Calculated properties

We ran r²SCAN on monoclinic BaCuSi$_{2}$P$_{3}$ [P2$_{1}$/m] (remark: without LO-TO splitting) and found that its maximum zone-center phonon frequency (no LO-TO splitting) is 516 1/cm.
When scrutinyite (PbO$_{2}$) (+1% [100] uniaxial strain) is calculated with GGA-PBEsol (remark: without LO-TO splitting), the maximum zone-center phonon frequency (no LO-TO splitting) is 595 1/cm. As measured, unstrained PbO2 (P42/mnm) has a highest zone-centre phonon of 653 cm⁻¹ (Raman).